* TaSiC2 (No. 156): PET-MAD-S 1.6 (machine-learned potential) incompressibility 213 GPa
* α-LiFeO2-type lithium indate, +2.4% biaxial strain in the (001) plane: PBE energy difference ΔE with respect to the unstrained lattice 6.833 meV atom⁻¹, mean in-plane stress σ∥ (positive = tensile) 4.006 GPa
* zinc-blende CdTe (F-43m), at 2 GPa: SevenNet-l3i5 (machine-learned potential) V/N 34.6 Å^3/atom [experimental value: CdTe (F-43m) at ambient pressure: volume 34.01 Å³/atom (diffraction)]
* WMoO6 (No. 38): HSE06 calculated energy gap 2.67 eV
* InGaAl6N8 (Pm), +1.2% uniaxial strain along [010]: PET-MAD-S 1.6 (machine-learned potential) energy difference ΔE with respect to the unstrained lattice 1.457 meV atom⁻¹, uniaxial stress σ (positive in tension) 3.507 GPa
* α-cristobalite SiO2 (P43212): MACE-MPA-0 (machine-learned potential) ΔHf -2.98 eV atom⁻¹ [experimental value: formation enthalpy -909.5 kJ/mol, or -3.142 eV/atom (α-cristobalite, 298 K)]
* ZB indium monophosphide, +1% biaxial strain in the (001) plane: GFN1-xTB (tight binding) energy difference ΔE with respect to the unstrained lattice 1.261 meV atom⁻¹, mean in-plane stress σ∥ (positive = tensile) 0.759 GPa
* KCoMnAs2 (No. 119): PBE (remark: doubtful) calculated energy gap 0.00 eV
* Ba3SnTi2O9 (No. 123), -0.5% biaxial strain in the (100) plane: CHGNet 0.3.0 (machine-learned potential) energy difference ΔE with respect to the unstrained lattice 0.658 meV atom⁻¹, mean in-plane stress σ∥ (positive = tensile) -1.498 GPa
* AlTa (No. 156): PBE density of states within about 0.2 eV of the Fermi energy 0.725 states/eV per atom
* Al4PAs3 (Pmm2), +0.75% biaxial strain in the (001) plane: RPBE (remark: doubtful) electron effective mass 0.32 mₑ
* cubic lanthanum iron oxide (No. 221), at 7.5 GPa: PBEsol+U (remark: doubtful) net spin moment 0.99 μB per atom [experimental value: LaFeO3 (orthorhombic perovskite, Pnma) at ambient pressure: saturation moment per atom 0.0088 μB (single crystal, in a saturating field, weak ferromagnetic moment of canted antiferromagnet)]